First-principles data

Ca2Rh3O8 (space group C2/m) / r2SCAN shifted to the HSE06 gap / refractive index at long wavelengths 2.92 / electronic permittivity 8.50 / refractive index at 589 nm 2.02 / birefringence at long wavelengths 1.110 / birefringence at 589 nm 0.610 / onset of direct absorption at 1 per μm 1.58 eV
Gd2O2(CN2) (gadolinium oxycyanamide) (space group P63/mmc) / r2SCAN shifted to the HSE06 gap / refractive index at long wavelengths 1.99 / electronic permittivity 3.97 / refractive index at 589 nm 2.03 / birefringence at long wavelengths 0.312 / birefringence at 589 nm 0.342 / Abbe number 35
Li3CaVN3 (space group R-3) / r2SCAN shifted to the HSE06 gap / refractive index at long wavelengths 2.32 / electronic permittivity 5.36 / refractive index at 589 nm 2.44 / birefringence at long wavelengths 0.077 / birefringence at 589 nm 0.050 / Abbe number 15
Na4Y3NpSe8 (space group R-3m) / r2SCAN+rVV10 shifted to the HSE06 gap / refractive index at long wavelengths 2.37 / electronic permittivity 5.60 / refractive index at 589 nm 2.62 / birefringence at long wavelengths 0.202 / birefringence at 589 nm 0.418 / onset of direct absorption at 1 per μm 2.03 eV
YAlO3 (yttrium orthoaluminate) (space group R-3c) / r2SCAN shifted to the HSE06 gap / refractive index at long wavelengths 1.92 / electronic permittivity 3.69 / refractive index at 589 nm 1.94 / birefringence at long wavelengths 0.046 / birefringence at 589 nm 0.047 / Abbe number 57; vs measured: YAlO3 (Pnma): size of the birefringence 0.017 (single crystal, at 589 nm); YAlO3 (orthorhombic distorted perovskite (Pbnm), Pnma): electronic permittivity 3.677 (single crystal, along a, 300 K, spectroscopic ellipsometry); YAlO3 (perovskite): refractive index 1.94 (emission peak 347 nm)
CaSiO3 (calcium metasilicate) (space group Imma) / r2SCAN shifted to the HSE06 gap / refractive index at long wavelengths 1.84 / electronic permittivity 3.39 / refractive index at 589 nm 1.86 / birefringence at long wavelengths 0.005 / birefringence at 589 nm 0.005 / Abbe number 72; vs measured: CaSiO3 (wollastonite, P-1): refractive index 1.63 (at 589 nm); CaSiO3 (wollastonite, triclinic, P-1): size of the birefringence 0.014 (at 589 nm, natural mineral)
BaGeTeO6 (space group P-6c2) / r2SCAN shifted to the HSE06 gap / refractive index at long wavelengths 1.79 / electronic permittivity 3.21 / refractive index at 589 nm 1.81 / birefringence at long wavelengths 0.022 / birefringence at 589 nm 0.024 / Abbe number 49
Na3TaSe2S2 (space group Fmm2) / r2SCAN+rVV10 shifted to the HSE06 gap / refractive index at long wavelengths 2.30 / electronic permittivity 5.29 / refractive index at 589 nm 2.49 / birefringence at long wavelengths 0.050 / birefringence at 589 nm 0.084 / onset of direct absorption at 1 per μm 2.72 eV
Rb3BeCl5 (space group I4/mcm) / r2SCAN+rVV10 shifted to the HSE06 gap / refractive index at long wavelengths 1.62 / electronic permittivity 2.63 / refractive index at 589 nm 1.64 / birefringence at long wavelengths 0.001 / birefringence at 589 nm 0.001 / Abbe number 55
Na6Ge2Se7 (space group C2/c) / r2SCAN+rVV10 shifted to the HSE06 gap / refractive index at long wavelengths 2.21 / electronic permittivity 4.89 / refractive index at 589 nm 2.36 / birefringence at long wavelengths 0.052 / birefringence at 589 nm 0.077 / onset of direct absorption at 1 per μm 2.81 eV
BiGaSe3 (space group Ama2) / r2SCAN+rVV10 shifted to the HSE06 gap / refractive index at long wavelengths 3.01 / electronic permittivity 9.04 / refractive index at 589 nm 3.51 / birefringence at long wavelengths 0.040 / birefringence at 589 nm 0.138 / onset of direct absorption at 1 per μm 2.26 eV
ZnPu2F8 (space group C2/m) / r2SCAN shifted to the HSE06 gap / refractive index at long wavelengths 1.57 / electronic permittivity 2.46 / refractive index at 589 nm 1.58 / birefringence at long wavelengths 0.032 / birefringence at 589 nm 0.032 / Abbe number 68
MgAl10O16 (space group R3m) / r2SCAN shifted to the HSE06 gap / refractive index at long wavelengths 1.68 / electronic permittivity 2.82 / refractive index at 589 nm 1.69 / birefringence at long wavelengths 0.009 / birefringence at 589 nm 0.008 / Abbe number 82; vs measured: MgAl10O16 (spinel, Fd-3m): refractive index 1.729 (at 589 nm, synthetic, MgO.5Al2O3)
Cd2NiTeO6 (space group P21/c) / r2SCAN+U shifted to the HSE06 gap / refractive index at long wavelengths 2.05 / electronic permittivity 4.21 / refractive index at 589 nm 2.10 / birefringence at long wavelengths 0.011 / birefringence at 589 nm 0.010 / Abbe number 27
C12H12N2S2 (space group P21) / r2SCAN+rVV10 shifted to the HSE06 gap / refractive index at long wavelengths 1.88 / electronic permittivity 3.54 / refractive index at 589 nm 1.96 / birefringence at long wavelengths 0.504 / birefringence at 589 nm 0.610 / Abbe number 14
BaFeN3 (space group Cmcm) / r2SCAN shifted to the HSE06 gap / refractive index at long wavelengths 3.05 / electronic permittivity 9.29 / refractive index at 589 nm 4.01 / birefringence at long wavelengths 0.785 / birefringence at 589 nm 1.990 / onset of direct absorption at 1 per μm 1.77 eV
BaTiO3 (barium titanium oxide) (space group C2/c) / r2SCAN shifted to the HSE06 gap / refractive index at long wavelengths 1.85 / electronic permittivity 3.41 / refractive index at 589 nm 1.88 / birefringence at long wavelengths 0.117 / birefringence at 589 nm 0.126 / Abbe number 37; vs measured: BaTiO3 (P4mm): refractive index 2.365 (at 546 nm), electronic permittivity 5.8 (square of refractive index), size of the birefringence 0.064 (single crystal, at 600 nm)
Cs2YbFe(CN)6 (space group Fm-3m) / r2SCAN shifted to the HSE06 gap / refractive index at long wavelengths 1.81 / electronic permittivity 3.27 / refractive index at 589 nm 1.94 / onset of direct absorption at 1 per μm 2.60 eV / calculated onset above band gap 0.03 eV / onset of direct absorption at 10 per μm 2.69 eV
Ag2VF6 (space group P42/mnm) / r2SCAN+U shifted to the HSE06 gap / refractive index at long wavelengths 1.70 / electronic permittivity 2.90 / refractive index at 589 nm 1.76 / birefringence at long wavelengths 0.041 / birefringence at 589 nm 0.060 / Abbe number 14
DyLuCu2O2Se2 (space group P4mm) / r2SCAN shifted to the HSE06 gap / refractive index at long wavelengths 2.61 / electronic permittivity 6.81 / refractive index at 589 nm 2.80 / birefringence at long wavelengths 0.081 / birefringence at 589 nm 0.152 / onset of direct absorption at 1 per μm 2.33 eV
Cs3NdPm2S6 (space group C2/m) / r2SCAN+rVV10 shifted to the HSE06 gap / refractive index at long wavelengths 2.18 / electronic permittivity 4.75 / refractive index at 589 nm 2.29 / birefringence at long wavelengths 0.075 / birefringence at 589 nm 0.096 / Abbe number 14
Ba4CdRe2O12 (space group R3m) / r2SCAN shifted to the HSE06 gap / refractive index at long wavelengths 2.18 / electronic permittivity 4.75 / refractive index at 589 nm 2.28 / birefringence at long wavelengths 0.033 / birefringence at 589 nm 0.039 / Abbe number 15
C5H14Cl2N2O3Pt (space group P-1) / r2SCAN+rVV10 shifted to the HSE06 gap / refractive index at long wavelengths 1.73 / electronic permittivity 2.98 / refractive index at 589 nm 1.75 / birefringence at long wavelengths 0.170 / birefringence at 589 nm 0.190 / Abbe number 35
RbPbCoCl5 (space group C2/c) / r2SCAN+U+rVV10 shifted to the HSE06 gap / refractive index at long wavelengths 1.77 / electronic permittivity 3.13 / refractive index at 589 nm 1.81 / birefringence at long wavelengths 0.032 / birefringence at 589 nm 0.034 / Abbe number 26
Li2SrTiO4 (space group P3121) / r2SCAN shifted to the HSE06 gap / refractive index at long wavelengths 1.83 / electronic permittivity 3.34 / refractive index at 589 nm 1.86 / birefringence at long wavelengths 0.001 / birefringence at 589 nm 0.000 / Abbe number 39
Li2MnBr6 (space group P-31m) / r2SCAN+U+rVV10 shifted to the HSE06 gap / refractive index at long wavelengths 2.45 / electronic permittivity 5.98 / refractive index at 589 nm 2.32 / birefringence at long wavelengths 0.167 / birefringence at 589 nm 0.209 / onset of direct absorption at 1 per μm 1.36 eV
Yb2ScNbO6 (space group Fm-3m) / r2SCAN shifted to the HSE06 gap / refractive index at long wavelengths 2.46 / electronic permittivity 6.06 / refractive index at 589 nm 3.00 / onset of direct absorption at 1 per μm 1.93 eV / calculated onset above band gap 0.00 eV / onset of direct absorption at 10 per μm 1.96 eV
Li5NpN4 (space group Immm) / r2SCAN shifted to the HSE06 gap+SOC / refractive index at long wavelengths 2.64 / electronic permittivity 6.96 / refractive index at 589 nm 3.33 / birefringence at long wavelengths 0.593 / birefringence at 589 nm 1.165 / onset of direct absorption at 1 per μm 1.80 eV
BiInBr6 (space group C2) / r2SCAN shifted to the HSE06 gap+SOC / refractive index at long wavelengths 2.18 / electronic permittivity 4.75 / refractive index at 589 nm 2.32 / birefringence at long wavelengths 0.061 / birefringence at 589 nm 0.077 / Abbe number 9.6
CuNi2Br6 (space group P-1) / r2SCAN+U+rVV10 shifted to the HSE06 gap / refractive index at long wavelengths 2.15 / electronic permittivity 4.61 / refractive index at 589 nm 2.43 / birefringence at long wavelengths 0.227 / birefringence at 589 nm 0.358 / onset of direct absorption at 1 per μm 2.06 eV
Rb2UZrO6 (space group Fm-3m) / r2SCAN shifted to the HSE06 gap+SOC / refractive index at long wavelengths 2.06 / electronic permittivity 4.23 / refractive index at 589 nm 2.12 / Abbe number 22 / onset of direct absorption at 1 per μm 3.55 eV / calculated onset above band gap 0.08 eV
BaSn3S4 (space group Pm) / r2SCAN+rVV10 shifted to the HSE06 gap / refractive index at long wavelengths 3.13 / electronic permittivity 9.80 / refractive index at 589 nm 3.85 / birefringence at long wavelengths 0.265 / birefringence at 589 nm 0.748 / onset of direct absorption at 1 per μm 1.28 eV